r2SCAN+rVV10 predicts that VAu5 (P4/mmm) (remark: not the ground state; doubtful) has a density of electronic states g(E) within roughly 0.2 eV on either side of the Fermi level of 0.615 states/eV per atom.
GGA-PBEsol gives AgMgSn (#107) a formation energy per atom of -0.12 eV per atom.
r²SCAN gives La2Ag3NiAl2 (#156) a formation energy per atom of -0.32 eV per atom.
Experimentally, unstrained Li2PtO3 (C2/m) has a band gap of 2.3 eV (UV-visible reflectance). HSE gives Li2PtO3 (#12) (ε = +2.25% along [100], all other strain components zero) a calculated Eg^dir of 3.773 eV.
MACE-MPA-0 (machine-learned potential) predicts that AgNi2Ga (P4/mmm) has a lowest zone-center optical phonon frequency (negative if imaginary) of 97.00 1/cm.
GW (G0W0@r2SCAN) gives K3GeSe3 (C2/m) (-3.6% biaxial strain in the (010) plane, other dimensions held) a calculated Eg^dir of 3.878 eV.
Experimentally, Al0.25In0.75P (alloy, P63mc) has a band gap of 2.05 eV (nanostructure, 300 K, cathodoluminescence). r²SCAN gives ordered Al0.25In0.75P (#215) (-3% [111] uniaxial strain) a calculated Eg^dir of 1.596 eV.
r²SCAN predicts that Cs2MoO2S2 (#15) (biaxial ε∥ = -3.6%, (001) plane) has a static εr of 5.8.